Calculated properties

ordered K₀.₅Na₀.₅Cu₃S₂ [Cm] was studied in r²SCAN+rVV10, where its formation energy per atom equals -0.53 eV per atom. Within r2SCAN meta-GGA, Al₂O₅Sn [Cmcm] is found to have a formation energy per atom of -2.67 eV per atom. Within r2SCAN meta-GGA, KBeN [I4/mmm] is found to have a formation energy per atom of -0.56 eV per atom. Au₃Li₁₀Pd₂ [P6/mmm] was studied in r2SCAN meta-GGA, where its formation energy per atom equals -0.42 eV per atom. Within r2SCAN meta-GGA, rock-salt scandium monoxide is found to have a formation energy per atom of -3.11 eV per atom. Within r²SCAN+U, PtVO4 [C2/m] is found to have a formation energy per atom of -1.50 eV per atom. Within r²SCAN+rVV10, ScSbS3 [Pnma] is found to have a formation energy per atom of -1.19 eV per atom. Experiment gives PdSn4 (Ccce) a formation enthalpy of -135 kJ/mol, or -0.2798 eV/atom. PdSn₄ [Ccce] was studied in r2SCAN meta-GGA, where its formation energy per atom equals -0.15 eV per atom. AlI₃La₂ [P2₁/c] was studied in r2SCAN meta-GGA, where its formation energy per atom equals -1.37 eV per atom. SrGaSn [P-6m2] was studied in DFT-LDA, where its formation energy per atom equals -0.60 eV per atom. Within r2SCAN meta-GGA, C₁₂N₄Si₁₅ [I4̄3m] is found to have a formation energy per atom of -0.47 eV per atom. Within r2SCAN meta-GGA, LaNiP [P63/mmc] is found to have a formation energy per atom of -1.28 eV per atom. Cd2Re2O7 [Fd-3m] was studied in r2SCAN meta-GGA, where its formation energy per atom equals -1.55 eV per atom. Within r2SCAN meta-GGA, TlGdTi2O6 [Pmc21] is found to have a formation energy per atom of -3.03 eV per atom. Within r²SCAN+rVV10, Li3Se4 [P-6m2] is found to have a formation energy per atom of -0.81 eV per atom. AuGaS₂ [Ibam] was studied in r²SCANh, where its formation energy per atom equals -0.59 eV per atom.